First-principles data

| compound | symmetry | case | experiment | theory | volume [Å³/atom] |
|---|---|---|---|---|---|
| TaTiVSi6 | Fmm2 | - | - | DFT-HSE06 | 13.7 |
| rhombohedral CoVO3 | R-3, No. 148 | - | - | r2SCAN+rVV10 | 9.7 |
| trigonal AgCu4Al3 | P3m1, No. 156 | - | - | MACE-MPA-0 (machine-learned potential) | 14.2 |
| tetragonal YV2Ge2 | I4/mmm, No. 139 | - | - | SevenNet-0 (machine-learned potential) | 17.6 |
| Ag3CoAl4 | P4/mmm | - | - | DFT-r2SCAN | 15.0 |
| ZrTiSe6 | Pm | - | - | HSE06+D3(BJ) | 21.2 |
| SiTeS | Ima2 | - | - | PET-OMat-S+D3(BJ) (machine-learned potential) | 28.7 |
| monoclinic K3RbSn2As4 | Cm, No. 8 | - | - | DFT-r2SCAN | 34.7 |
| Sn2GeSi | C2 | +1.2% uniaxial strain along [100] | - | LAK | 29.4 |
| HfRuN | P4/nmm | - | - | LAK | 12.9 |
| rhombohedral AuSiAs | R3m, No. 160 | +1.5% [11-20] uniaxial strain | - | DFT-r2SCAN | 22.9 |
| monoclinic ZrScRh10 | C2/m, No. 12 | - | - | PET-OMAD-S (machine-learned potential) | 14.3 |
| L21 FeCo2Sn | - | - | - | DFT-HSE06 | 13.4 |
| rhombohedral ordered Cs2S0.5Te0.5 | R-3m, No. 166 | - | - | PET-OMat-S (machine-learned potential) | 53.5 |
| tetragonal In5B2Sb7 | I-4m2, No. 119 | - | - | DFT-PBEsol | 29.2 |
| beta-molybdenum diboride | - | - | MoB2 (P6/mmm): volume = 8.36 Å³/atom (diffraction) | DFT-HSE06 | 9.0 |